{"compound": "ordered Ba₁.₅Sr₀.₅Ge", "space_group": "Ibam, no. 72", "method": "HSE06", "computed least direct gap [eV]": 0.26, "computed band gap with spin-orbit coupling [eV]": 0.23, "computed least direct gap with spin-orbit coupling [eV]": 0.23}
{"compound": "C₇H₄N₄O₃Zn", "space_group": "P2₁/c, no. 14", "method": "HSE06", "computed least direct gap [eV]": 4.57, "computed band gap with spin-orbit coupling [eV]": 4.57}
{"compound": "Yb2MgIrO6", "space_group": "R-3", "method": "HSE06", "computed least direct gap [eV]": 1.21}
{"compound": "LiCuU₂O₂Se₂", "space_group": "P4̄m2, no. 115", "method": "HSE06", "computed least direct gap [eV]": 1.44}
{"compound": "Y₃Ga₅SnO₁₄", "space_group": "P321, no. 150", "method": "HSE06", "computed least direct gap [eV]": 5.10, "computed band gap with spin-orbit coupling [eV]": 5.07, "computed least direct gap with spin-orbit coupling [eV]": 5.09}
{"compound": "KOH", "space_group": "Cmc2₁, no. 36", "method": "HSE06", "computed least direct gap [eV]": 5.62, "computed band gap with spin-orbit coupling [eV]": 5.60}
{"compound": "TlCdO(PO₄)", "space_group": "C2/c, no. 15", "method": "HSE06", "computed least direct gap [eV]": 3.01, "computed band gap with spin-orbit coupling [eV]": 2.72, "computed least direct gap with spin-orbit coupling [eV]": 3.01}
{"compound": "SrNb₄O₁₁", "space_group": "P6₃22, no. 182", "method": "GW (G0W0@r2SCAN)", "computed least direct gap [eV]": 4.43, "quasiparticle weight at valence top": 0.75, "quasiparticle weight at conduction bottom": 0.78, "computed band gap with spin-orbit coupling [eV]": 4.23, "computed least direct gap with spin-orbit coupling [eV]": 4.39}
{"compound": "Ti₂S₃", "space_group": "C2/c, no. 15", "method": "HSE06", "computed least direct gap [eV]": 0.80}
{"compound": "Zn2NiIrO6", "space_group": "P21/c", "method": "HSE06", "computed least direct gap [eV]": 1.43}
{"compound": "cubic K₂SnCl₆", "space_group": "Fm3̄m, no. 225", "method": "HSE06", "computed least direct gap [eV]": 3.72, "computed band gap with spin-orbit coupling [eV]": 3.70, "computed least direct gap with spin-orbit coupling [eV]": 3.70}
{"compound": "FeHP₂O₇", "space_group": "P2₁/c, no. 14", "method": "HSE06", "computed least direct gap [eV]": 4.03}
{"compound": "Na₂Rh₂US₆", "space_group": "C2/m, no. 12", "method": "HSE06", "computed least direct gap [eV]": 1.78}
{"compound": "Sr₂PN₃", "space_group": "Cmce, no. 64", "method": "HSE06", "computed least direct gap [eV]": 3.53, "computed band gap with spin-orbit coupling [eV]": 3.39}
{"compound": "NbTcO4", "space_group": "I41md", "method": "HSE06", "computed least direct gap [eV]": 2.05}
{"compound": "BaAuO₂", "space_group": "C2/m, no. 12", "method": "HSE06", "computed least direct gap [eV]": 2.99, "computed band gap with spin-orbit coupling [eV]": 2.76, "computed least direct gap with spin-orbit coupling [eV]": 2.99}
{"compound": "CaFeSn(PO₄)₃", "space_group": "R3c, no. 161", "method": "HSE06", "computed least direct gap [eV]": 4.07, "computed band gap with spin-orbit coupling [eV]": 4.07}
{"compound": "Tl₂MnBr₅", "space_group": "Cm, no. 8", "method": "HSE06", "computed least direct gap [eV]": 1.33, "computed band gap with spin-orbit coupling [eV]": 1.16}
{"compound": "Ni2V2O7", "space_group": "C2/m", "method": "HSE06", "computed least direct gap [eV]": 3.35}
{"compound": "YF₃", "space_group": "Cmcm, no. 63", "method": "HSE06", "computed least direct gap [eV]": 9.97, "computed band gap with spin-orbit coupling [eV]": 9.86}
{"compound": "InAl₂N₃", "space_group": "Cmc2₁, no. 36", "method": "HSE06", "computed least direct gap [eV]": 3.51, "computed band gap with spin-orbit coupling [eV]": 3.51}
{"compound": "CsAuPuS₃", "space_group": "Cmcm, no. 63", "method": "HSE06", "computed least direct gap [eV]": 1.33}
{"compound": "ordered Cs₀.₅Rb₀.₅SH", "space_group": "Pm, no. 6", "method": "HSE06", "computed least direct gap [eV]": 4.24, "computed band gap with spin-orbit coupling [eV]": 4.22}
{"compound": "YPTe", "space_group": "Pnma", "method": "HSE06", "computed least direct gap [eV]": 0.16, "computed band gap with spin-orbit coupling [eV]": 0.12, "computed least direct gap with spin-orbit coupling [eV]": 0.12}
{"compound": "C₄H₈Cl₃NO", "space_group": "Cc, no. 9", "method": "HSE06", "computed least direct gap [eV]": 5.38, "computed band gap with spin-orbit coupling [eV]": 5.25}
{"compound": "C12H4F6", "space_group": "C2/c", "method": "HSE06", "computed least direct gap [eV]": 4.86, "computed band gap with spin-orbit coupling [eV]": 4.83}
{"compound": "C₁₅H₁₀N₂OS", "space_group": "P1̄, no. 2", "method": "HSE06", "computed least direct gap [eV]": 3.07, "computed band gap with spin-orbit coupling [eV]": 3.07}
{"compound": "KCuPaSe₃", "space_group": "Cmcm, no. 63", "method": "HSE06", "computed least direct gap [eV]": 2.11}
{"compound": "NaPu₂Cl₆", "space_group": "P4₂/mnm, no. 136", "method": "HSE06", "computed least direct gap [eV]": 0.38}
{"compound": "MgZn₆V₁₂O₂₄", "space_group": "P1, no. 1", "method": "HSE06", "computed least direct gap [eV]": 1.70}
{"compound": "Cs₂TlRuF₆", "space_group": "Fm3̄m, no. 225", "method": "HSE06", "computed least direct gap [eV]": 2.70}
{"compound": "OsSi₂", "space_group": "Cmce, no. 64", "method": "HSE06", "computed least direct gap [eV]": 1.56, "computed band gap with spin-orbit coupling [eV]": 1.40, "computed least direct gap with spin-orbit coupling [eV]": 1.50, "measured": "band gap 1.4 eV (thermal activation of high-temperature resistivity)"}